Within HSE06, a (11-20) surface slab of Cs2KI3 (slab thickness ca. 10 Å, Miller indices {110} in the underlying cubic lattice, Rb substitution at the outermost Cs positions) is found to have an ionisation energy of 6.0 eV.
Within HSE06, a sheet of BiSb2GaTe6 (P1) (2 layers) (remark: doubtful: this k-mesh is coarse for a metal) is found to have an ionisation energy of 5.4 eV.
the tetragonal Rb2CuAuCl2Br4(100) surface (I4/mmm) (14.8 Å thick) was studied in r2SCAN, where its ionisation energy equals 6.1 eV.
the rhombohedral CsClF6(11-20) surface (R-3m) (11.4 Å thick) was studied in r2SCAN, where its ionisation energy equals 8.0 eV.
A Pb substitutional on Tl (Pb_{Tl}) in a sheet of CaTlI3 (1 of 6 replaced) was studied in r2SCAN, where its ionisation energy equals 4.2 eV.
the monoclinic Y2Sc3GaN6(100) surface (C2/m) (20.6 Å thick) was studied in r2SCAN, where its ionisation energy equals 3.1 eV.
the orthorhombic Ba2PN3(110) surface (Cmcm) (5.5 Å thick) was studied in vdW-DF-cx, where its ionisation energy equals 2.6 eV.
In the lab, SnSe (orthorhombic (GeS-type, Pnma)) shows an ionisation energy of 4.92 eV ((100) face, XPS secondary cut-off). Within HSE06, a free-standing 2D crystal of orthorhombic SnSe (Pnma) (2-layer-thick film) is found to have an ionisation energy of 4.7 eV.
Within LDA, the (010) surface of Sc3InGaN5 (Imm2) (9.0 Å film) is found to have an ionisation energy of 4.2 eV.
Within r2SCAN-L, the tetragonal AuGaSe2(101) surface (I-42m) (15.4 Å thick) is found to have an ionisation energy of 5.9 eV.
A (010) surface slab of CaInBr3 (~14 Å thick, outermost In replaced by Tl) was studied in HSE06, where its ionisation energy equals 5.7 eV.
Within r2SCAN, the monoclinic TiVO4(010) surface (P21/m) (3.7 Å thick) is found to have an ionisation energy of 5.2 eV.
A free-standing 2D crystal of monoclinic Ge2SnF8 (C2/m) (3-layer-thick film) was studied in optB88-vdW, where its ionisation energy equals 7.4 eV.
the monoclinic Bi3InS6(010) surface (P21/m) (4.0 Å thick) was studied in HSE06, where its ionisation energy equals 6.1 eV.
the rhombohedral CdGa4Sb4S(11-20) surface (R3m) (4.3 Å thick) was studied in r2SCAN, where its ionisation energy equals 5.2 eV.
Within r2SCAN, the (001) surface of tetragonal YNbO4 (I41/a) (8.2 Å film) is found to have an ionisation energy of 7.6 eV.
A sheet of UO2F2 was studied in LDA+U+SOC, where its ionisation energy equals 9.8 eV.
the monoclinic CsGaSe2(100) surface (C2/c) (10.5 Å thick) was studied in vdW-DF3-opt2, where its ionisation energy equals 4.9 eV.
Within rVV10, a free-standing 2D crystal of monoclinic AsSe2 (C2/m) (3-layer-thick film) is found to have an ionisation energy of 5.2 eV.
A sheet of ZrSSe (Pmn21) (2 layers) was studied in TASK, where its ionisation energy equals 6.4 eV.
Within rMS-RPBEl, the tetragonal KMoPO5Cl(100) surface (P4/nmm) (9.7 Å thick) is found to have an ionisation energy of 5.1 eV.
Within r2SCAN+D4, the monoclinic In5N2P3(010) surface (Cm) (7.8 Å thick) is found to have an ionisation energy of 5.4 eV.
Within HSE03, the rhombohedral AgInSe2(11-20) surface (R3m) (4.3 Å thick) (remark: doubtful: this k-mesh is coarse for a metal) is found to have an ionisation energy of 6.3 eV.
the fluorite-type BaF2(110) surface (8.7 Å thick) was studied in HSE06, where its ionisation energy equals 7.9 eV.